Simulation summary

formula, symmetry, system, functional, remark, theoretical band gap E_g [eV], experiment
hexagonal SrCuAs, P-6m2, "(11-20) surface, 10.4 Å slab", vdW-DF2, -, 0.0, -
cubic ordered Mg0.75Cd0.25Te, Pm-3m, -, PBEsol, -, 0.0, "Mg0.75Cd0.25Te (alloy, F-43m): band gap = 2.8 eV (film)"
rhombohedral Au4InGa2, R-3m, "(10-11) surface, 10.9 Å slab", HSE06, -, 0.0, -
tetragonal La6AgGa, I4/mmm, "(100) surface, 8.0 Å slab", HSE06, -, 0.0, -
rhombohedral RaPtBr6, R-3m, -, DD-r²SCANH, -, 2.4, -
rhombohedral CoCu5Sn6, R-3, "(11-20) surface, 3.5 Å slab", HSE03, -, 0.0, -
orthorhombic Sc5Sb4Se, Immm, -, PBEsol, -, 0.0, -
tetragonal Zr2N2O, I4/mmm, "(101) surface, 11.3 Å slab", HSE06, -, 3.1, -
tetragonal K2MgSnTe4, I-42m, -, HSE06, -, 1.8, -
tetragonal CaMgAu2, P4/mmm, "(110) surface, 7.2 Å slab", HISS+SOC, -, 0.0, -
tetragonal SrScAs, P4/nmm, "(101) surface, 11.6 Å slab", HSE06, -, 0.0, -
TaNb2Mn3, P4/mmm, "(110) surface, 4.3 Å film", PBEsol, -, 0.0, -
orthorhombic W2NiB2, Immm, "(010) surface, 4.5 Å slab", HSE12s, doubtful, 0.4, -
FeCo6Ni2, -, "(001) film, ~10 Å thick, indexed on the ordered crystal's axes, outermost Co replaced by Pd", LDA, -, 0.0, -
monoclinic TaPdTe2, P21/c, "sheet, 2L", HSE06+D3(BJ), -, 0.0, -
triclinic BaSr2CrF8, P-1, "(110) surface, 10.6 Å slab", HSE06, -, 4.7, -
NaAcTe2, R-3m, -, r²SCAN-L, -, 2.0, -
orthorhombic Ba2PdS, Imma, -, sX-LDA, -, 0.2, -
VPdAu, C2/c, -, HSE06, -, 0.0, -
monoclinic Ca2Ir2InSn3, Cm, "(010) surface, 4.3 Å slab", HSE06, -, 0.0, -
CdZn2SeTe2, I-4m2, "(100) surface, 6.4 Å film", r²SCAN+D4, -, 1.7, -
In2S3, Cm, -, TPSS, -, 1.5, "In2S3 (beta, tetragonal, I41/amd): band gap = 2.0 eV (single crystal, optical absorption)"
PbGe4Se2Te3, Cm, -, PBEsol, -, 0.4, -
orthorhombic SrZnO2, Pnma, "(010) surface, 5.0 Å slab", HSE12, -, 2.9, "SrZnO2 (Pnma): band gap = 3.95 eV (nanostructure, optical absorption edge)"
SrPd2Si2, -, "(100) film, ~8 Å thick", HISS+SOC, -, 0.0, -
C40 TaSi2, -, "(11-20) surface, 10.3 Å slab", HSEsol, -, 0.0, "bulk TaSi2 (P6222): band gap = 0 eV (a metal, no gap)"
monoclinic ordered GaP0.6As0.4, C2, -, WC, -, 1.2, "GaP0.6As0.4 (alloy, F-43m): band gap = 2.1 eV (300 K)"
tetragonal Zr4Cu3, I4/mmm, -, LDA, -, 0.0, -
tetragonal HfMoO4, I41/amd, "(110) surface, 3.5 Å slab", r2SCAN, -, 1.1, -
tetragonal ScCoBN, P4/nmm, "(100) surface, 4.9 Å slab", vdW-DF3-opt2, -, 0.0, -
monoclinic La8AgCu2, C2/m, "(110) surface, 14.9 Å slab", HSE06, -, 0.0, -
orthorhombic TaTiCu3Ga, Amm2, -, HSE06, -, 0.0, -